Calculated properties

* Mg2 S1 Se1 [P4̄m2, no. 115]: HSE06 hybrid DFT calculated band gap 3.86 eV
* potassium chromate(V) [Fmm2, no. 42]: HSE06 hybrid DFT calculated band gap 2.47 eV
* Sc2 Se2 Te1 [Immm, no. 71]: r2SCAN+rVV10 calculated band gap 0.90 eV
* Zn2Sn2As3P [C2]: HSE06 hybrid DFT calculated band gap 0.97 eV
* Ge1 Sc1 Te4 [C2/m, no. 12]: r2SCAN0 calculated band gap 0.98 eV
* LiMgH3 [R3c]: r2SCAN meta-GGA calculated band gap 4.69 eV
* MnIrSi [Pnma]: r2SCAN meta-GGA calculated band gap 0.00 eV
* Au2 Gd5 Te1 [I4/mcm, no. 140]: HSE06 hybrid DFT calculated band gap 0.00 eV
* Li4 Ni3 O16 Sb2 Ti3 [Cm, no. 8]: r2SCAN+U calculated band gap 1.36 eV
* Ni9 O10 Zn1 [P1̄, no. 2]: r2SCAN+U calculated band gap 3.04 eV
* Ag1 Bi2 Pt1 [P3̄m1, no. 164]: r2SCAN+rVV10 calculated band gap 0.00 eV
* CaZn2N2 [P-3m1]: HSE06 hybrid DFT calculated band gap 1.89 eV; vs lab value: band gap 1.9 eV (crystalline CaZn2N2, powder, 300 K, optical absorption)